Computed values

At the HSE06+BSE level, rhombohedral KAgCl2 (potassium dichloroargentate(I)) [R-3m] shows an Eb (lowest direct exciton) of 2.332 eV, an excitation energy of the lowest-lying bright excitonic state of 4.132 eV and a 589 nm refractive index with excitonic contributions included of 1.718.

According to RS-DDH+SOC, trigonal In3AlP2As2 [P3m1] (-1.5% uniaxial strain along [1-100]) has a calculated minimum vertical band gap of 0.904 eV.

According to vdW-DF2, rhombohedral BaGeF [R-3m] has a DOS within ~0.2 eV of EF of 0.111 states/eV per atom.

At the DFT-PBEsol level, PbGe3O8 [P2/m] shows a calculated VBM–CBM gap of 0.4 eV.

At the PET-OMat-S (machine-learned potential) level, tetragonal Rh2Cu3 [I4/mmm] shows a lowest zone-centre optic mode frequency (negative when imaginary) of 92.57 cm-1.

According to SevenNet-l3i5 (machine-learned potential), trigonal NbW5 [P-3m1] has an isotropic shear modulus μ (Hill approximation) of 78.06 GPa, an aggregate Young's modulus Y (VRH) of 215.2 GPa, a c11 of 402.8 GPa, a c12 of 249.9 GPa, a c13 of 239.8 GPa and a c33 of 394.0 GPa.

According to MACE-MPA-0 (machine-learned potential), hexagonal CaS (calcium monosulfide) [P63/mmc] (+0.5% uniaxial strain along [11-20]) has an average volume per atom of 24 Å³ per atom. Measurements on unstrained CaS (Fm-3m) find a volume of 23.03 Å³/atom (diffraction).

According to PBEsol+DMFT, tetragonal Rh3PtAl4 [P4/mmm] has a max. long-lived d moment (PM state) of 0.067 μ_B, a maximum short-time (τ = 0) d-shell moment of 1.125 μ_B and an effective mass enhancement of 1.079.

According to SOGGA, orthorhombic WTa2Mo3 [Cmm2] has an E_f of 0.0 eV/atom.

According to DFT (r2SCAN), GaAl2As3 [P3m1] has a D_calc of 4.222 g cm⁻³, a mean NN distance of 2.456 Å, a lattice constant a of 4.013 Å, a unit-cell parameter c of 9.825 Å and an average nearest-neighbor distance at the 4-coordinate Ga site of 2.459 Å.

According to r2SCAN+rVV10, HfZrS2Te2 [P-3m1] (+1% biaxial strain in the (0001) plane) has a lattice constant a of 3.832 Å, a unit-cell parameter c of 12.66 Å, a D_calc of 6.075 g cm⁻³, a mean NN distance of 2.732 Å, a minimum first-shell distance around Hf of 2.858 Å and a maximum distance from Hf to its first-shell neighbors of 2.858 Å.

At the TASK level, orthorhombic MgMnPt2 [Pmmm] (at 3 GPa) shows a DOS within ~0.4 eV of EF of 0.245 states/eV per atom and a maximum spin magnetic moment on a single atom of 4.269 μ_B.

At the DFT (r2SCAN) level, ZnAlSbTe [R3m] (-2% uniaxial strain along [1-100]) shows an average strain perpendicular to the loading direction of 0.524 %.

According to DFT-PBEsol, orthorhombic Hf4Nb4InGa [Cmmm] has an incompressibility of 135 GPa.

At the HSE12 level, V6B3C [Amm2] (on the lattice of Mo6B3C) shows a calculated VBM–CBM gap of 0.0 eV.

At the BEEF-vdW level, monoclinic RbKAs2F8 [C2] shows an E_f of -2.5 eV/atom.

According to SevenNet-l3i5 (machine-learned potential), orthorhombic KRbCl2F2 [Cmcm] has an average volume per atom of 25 Å³ per atom.

According to PBEsol+SOC, fluorite-type AuIn2 (+1.6% uniaxial strain along [111], other dimensions held) has a lowest zone-centre optic mode frequency (negative when imaginary) of 114.1 cm-1.

At the PET-MAD-S 1.6 (machine-learned potential) level, W3Mo3Al2C4 [P3m1] shows a lowest zone-centre optic mode frequency (negative when imaginary) of 46.69 cm-1.

According to HSE06+D3(BJ), monoclinic Y2In2SeS5 [Cm] has a calculated VBM–CBM gap of 1.7 eV.

At the PET-OMat-S (machine-learned potential) level, rhombohedral In3AlSbAs3 [R3m] shows an E_f of -0.2 eV/atom.

According to DFT (LDA), hexagonal YSH [P63/mmc] (+2% biaxial strain in the (11-20) plane) has a calculated minimum vertical band gap of 1.758 eV.

According to DFT-PBEsol, triclinic SnPbAuBr7 [P1] (remark: doubtful) has a direction-averaged optical dielectric constant of 6.403 and a directionally averaged long-wavelength refractive index of 2.530.

At the SevenNet-0 (machine-learned potential) level, SnGeS4 [Cmmm] (remark: without LO-TO splitting) shows an ω_max(Γ) of 359 cm-1.

At the DFT (r2SCAN) level, monoclinic CdZn5SSe5 [Cm] shows a transverse wave speed cT in a polycrystalline solid of 2.263 km s⁻¹ and an elastic Debye temperature θD of 264.7 K.

At the DFT-PBEsol level, tetragonal CaAg2SnSe4 [I-4] (remark: doubtful) shows a harmonic mean of the directional hole effective masses of 0.319 m₀.

According to SevenNet-l3i5 (machine-learned potential), rhombohedral KZn2BO3Cl2 [R32] (-0.75% biaxial strain in the (0001) plane) has an average volume per atom of 22 Å³ per atom.

At the DFT (r2SCAN) level, tetragonal CaAuAgGe2 [I-4m2] shows a D_calc of 8.007 g cm⁻³, a mean NN distance of 2.679 Å, a lattice constant a of 4.367 Å, a unit-cell parameter c of 10.66 Å and an average nearest-neighbor distance at the 4-coordinate Ag site of 2.626 Å.

According to HSE12s, Al2B3As3Sb2 [Imm2] (at 16 GPa) has an average volume per atom of 16 Å³ per atom.

According to DFT (r2SCAN), Cs2Na2Mg4AsP3 [I4mm] has a D_calc of 2.872 g cm⁻³, a mean NN distance of 2.877 Å, a lattice constant a of 6.222 Å, a unit-cell parameter c of 17.23 Å, an average distance between P and its 4 nearest neighbours of 2.600 Å and an average distance between As and its 4 nearest neighbours of 2.750 Å.

At the hybrid DFT (HSE06) level, 6H-zinc monosulfide (at 1.5 GPa) shows a calculated VBM–CBM gap of 3.4 eV. Experiment gives ZnS (6H, P63mc) at ambient pressure a band gap of 3.84 eV.

At the DFT (r2SCAN) level, hexagonal Nb2AuC [P63/mmc] shows a lattice constant a of 3.162 Å, a unit-cell parameter c of 13.83 Å, a D_calc of 10.94 g cm⁻³ and a mean NN distance of 2.362 Å. When it is measured, a = 3.175, c = 14.062 Å (powder, X-ray diffraction).